Simulation summary

We ran r2SCAN on C15 V2Ta and found that its DOS near EF (about ±0.2 eV) is 1.293 states/eV per atom, its Voigt–Reuss–Hill shear modulus is 26.96 GPa, its E_VRH is 77.53 GPa, its elastic stiffness constant C11 is 259.1 GPa, its elastic stiffness constant C12 is 182.1 GPa and its elastic stiffness constant C44 is 21.17 GPa. Experiment gives V2Ta (Fd-3m) a shear modulus of 47.8 GPa (10 K, resonant ultrasound spectroscopy). Experiment gives V2Ta (alloy, Im-3m) a Young's modulus of 143.8 GPa (295 K, resonant ultrasound spectroscopy).
We ran PBEsol on Au4GeSiSb4 [Amm2] and found that its DOS near EF (about ±0.2 eV) is 0.371 states/eV per atom.
When NbTi2N3 [P-3m1] (+2.4% biaxial strain parallel to (0001), zero out-of-plane strain) is calculated with rSCAN, the DOS near EF (about ±0.2 eV) is 0.498 states/eV per atom.
We ran PBE on D019 SnFe3 ((0001)-plane biaxial strain: +0.5%) and found that its DOS near EF (about ±0.2 eV) is 0.618 states/eV per atom, its spin polarization near the Fermi level is -3.07 %, its maximum local spin moment is 2.359 μB, its E(ε) − E(0) is 0.318 meV per atom and its average in-plane stress (tensile positive) is 0.852 GPa. As measured, unstrained SnFe3 (P63/mmc) has an ordered moment of 2.27 μB (single crystal, for Fe, 2 K, SQUID saturation magnetisation per Fe).
We ran r2SCAN on MoTiHf2N4 [P4mm] (at 3 GPa) and found that its DOS near EF (about ±0.2 eV) is 0.463 states/eV per atom.
When ordered HfSi0.5Ge0.5 [C2/m] (same cell size and shape as Ti2SiGe) is calculated with PBEsol, the DOS near EF (about ±0.2 eV) is 0.280 states/eV per atom and the average vF is 6.098 10⁵ m/s.
When rock-salt titanium(III) nitride is calculated with LAK, the DOS near EF (about ±0.2 eV) is 0.428 states/eV per atom and the average vF is 7.051 10⁵ m/s.
When TiIn2CoN4 [P-6m2] is calculated with LDA, the DOS near EF (about ±0.2 eV) is 0.302 states/eV per atom, the spin polarization near the Fermi level is -59.19 % and the maximum local spin moment is 1.865 μB.
We ran PBE on GaPt2Sb [Pmn2_1] and found that its DOS near EF (about ±0.2 eV) is 0.256 states/eV per atom.
We ran PBE on MoTiN2 [P-3m1] (+1.5% biaxial strain parallel to (0001), zero out-of-plane strain) (remark: doubtful) and found that its DOS near EF (about ±0.2 eV) is 0.326 states/eV per atom.
When NbHfLaKO6 [F-43m] is calculated with PBE, the DOS near EF (about ±0.2 eV) is 0.215 states/eV per atom.
When Ga3PAsSb [P3m1] is calculated with PBE, the DOS near EF (about ±0.2 eV) is 0.029 states/eV per atom.
When ScBiLa2O6 [P4/mmm] is calculated with PBE, the DOS near EF (about ±0.2 eV) is 0.704 states/eV per atom.
When Ru2CaBaO6 [I-42m] is calculated with PBEsol, the DOS near EF (about ±0.2 eV) is 0.547 states/eV per atom, the spin polarization near the Fermi level is -23.44 % and the maximum local spin moment is 1.144 μB.
We ran AM05 on In2TaScAs2 [F222] and found that its DOS near EF (about ±0.2 eV) is 0.467 states/eV per atom.
We ran PBEsol on Fe2OS [R-3m] (remark: not the ground state) and found that its DOS near EF (about ±0.2 eV) is 1.079 states/eV per atom, its average vF is 2.230 10⁵ m/s, its spin polarization near the Fermi level is -43.38 % and its maximum local spin moment is 2.945 μB.
When Mn2NiCdSb2 [R3m] (-1% biaxial strain in the (10-10) plane) is calculated with PBEsol, the DOS near EF (about ±0.2 eV) is 0.539 states/eV per atom, the spin polarization near the Fermi level is -14.87 %, the maximum local spin moment is 3.831 μB, the E(ε) − E(0) is 1.001 meV per atom and the average in-plane stress (tensile positive) is -0.749 GPa.
We ran LDA on α-hafnium metal and found that its DOS near EF (about ±0.2 eV) is 0.843 states/eV per atom.
When FeMnSr2O6 [P4/mmm] (+1.5% shear deformation between [110] and [001]) is calculated with PBE, the DOS near EF (about ±0.2 eV) is 0.150 states/eV per atom, the spin polarization near the Fermi level is 18.29 % and the maximum local spin moment is 3.421 μB.
We ran SCAN on NbSSe [P-3m1] and found that its DOS near EF (about ±0.2 eV) is 0.846 states/eV per atom.
When AlSc2P3 [P-6m2] (at 2.5 GPa) is calculated with PBEsol, the DOS near EF (about ±0.2 eV) is 0.192 states/eV per atom.
When delafossite CoPtO2 (under uniaxial strain of +1% in the [0001] direction) is calculated with PBE (remark: doubtful), the DOS near EF (about ±0.2 eV) is 0.182 states/eV per atom.
When Sn2Co3Mn3 [Amm2] ((001)-plane biaxial strain: -2%) is calculated with r2SCAN, the DOS near EF (about ±0.2 eV) is 0.539 states/eV per atom, the spin polarization near the Fermi level is -32.09 % and the maximum local spin moment is 3.601 μB.
When rutile ruthenia is calculated with TPSS, the DOS near EF (about ±0.2 eV) is 0.509 states/eV per atom.